cubic Sr3SnSe in #221 / LDA / cell volume per atom 36.4 Å3/atom
rhombohedral COS (carbon oxysulfide) in #160, under biaxial strain of +2% in the (10-10) plane / HSE06+D3 / cell volume per atom 23.5 Å3/atom
monoclinic Zr3PdSi3 in #12 / PET-OMat-S (machine-learned potential) / cell volume per atom 17.4 Å3/atom
tetragonal Ag4AlSnSb2 in #115 / rMS-RPBEl / cell volume per atom 20.7 Å3/atom
trigonal Pb5HgS3Te3 in #156 / SevenNet-l3i5 (machine-learned potential) / cell volume per atom 30.1 Å3/atom
tetragonal CaPbTe2 in #123 / GGA-PBEsol / cell volume per atom 32.5 Å3/atom
orthorhombic Ni2AuSn in #38 / GGA-PBEsol / cell volume per atom 14.5 Å3/atom
Ti2AlC MAX phase in #194, uniaxial strain ε = -2% along [1-100] / GGA-PBEsol / cell volume per atom 13.5 Å3/atom
tetragonal Hg2Cd5S7 in #119 / GGA-PBEsol / cell volume per atom 24.9 Å3/atom
monoclinic Mo2ReS3Se3 in #8 / rVV10 / cell volume per atom 19.9 Å3/atom
trigonal V3NbAl2N2 in #156, under biaxial strain of -3% in the (11-20) plane / GGA-PBEsol / cell volume per atom 11.6 Å3/atom
tetragonal MnPtCu2 in #123, at a pressure of 5 GPa / r²SCAN / cell volume per atom 12.9 Å3/atom
rhombohedral SnGe12Si in #160, at a pressure of 6 GPa / r²SCAN / cell volume per atom 21.8 Å3/atom
trigonal Mg2Hg4SSe5 in #156, under biaxial strain of -1% in the (0001) plane / GGA-PBEsol / cell volume per atom 27.1 Å3/atom
CaSnZn2O4 in P2/m / r²SCAN / cell volume per atom 12.3 Å3/atom
A-lanthanum(III) oxide, under biaxial strain of -2% in the (11-20) plane / PET-OMat-S (machine-learned potential) / cell volume per atom 16.3 Å3/atom [measured: unstrained La2O3 (Ia-3): volume = 18.62 Å³/atom (diffraction)]
rhombohedral CsTaH6 in #148 / PET-MAD-S 1.6 (machine-learned potential) (remark: doubtful) / cell volume per atom 26.4 Å3/atom
orthorhombic Ir3Rh3Al2 in #47 / GGA-PBEsol / cell volume per atom 13.7 Å3/atom
cubic W3Au in #223, uniaxial strain ε = +1.6% along [111] / r2SCAN+SOC / cell volume per atom 16.0 Å3/atom
Ta3W2Mo3 in Pmmm / rev-vdW-DF2 / cell volume per atom 16.4 Å3/atom
tetragonal PdMn in #123 / LDA / cell volume per atom 13.2 Å3/atom [measured: volume = 14.84 Å³/atom (diffraction)]
Ta5WMn4 in P4/mmm, at 12 GPa / SevenNet-l3i5 (machine-learned potential) / cell volume per atom 14.5 Å3/atom
hexagonal SrAg3Al2 in #191, uniaxial strain ε = -1.5% along [0001] / MACE-MPA-0 (machine-learned potential) / cell volume per atom 21.4 Å3/atom
tetragonal LaCoAl6 in #123 / HSE03 / cell volume per atom 18.5 Å3/atom
trigonal CdHgZnS3 in #156 / MACE-MPA-0 (machine-learned potential) / cell volume per atom 24.5 Å3/atom
tetragonal ZrNb2N in #129 / vdW-DF2 / cell volume per atom 16.4 Å3/atom
trigonal MgZn5Se2Te4 in #156 / PET-MAD-S 1.6 (machine-learned potential) / cell volume per atom 27.3 Å3/atom
tetrafluoromethane phase II, under biaxial strain of +0.5% in the (001) plane / r2SCAN+rVV10 / cell volume per atom 12.0 Å3/atom [measured: unstrained CF4 (C2/c): volume = 13.28 Å³/atom (diffraction)]
tetragonal Sc4Ge2N in #139 / PET-OMat-S (machine-learned potential) / cell volume per atom 18.5 Å3/atom
orthorhombic YScGaN3 in #44, at a pressure of 7.5 GPa / LAK / cell volume per atom 11.8 Å3/atom
trigonal Zr3SSe2Te3 in #156 / r2SCAN+rVV10 / cell volume per atom 27.8 Å3/atom
Ta2AlC MAX phase in #194, at a pressure of 10 GPa / r2SCAN+SOC / cell volume per atom 13.6 Å3/atom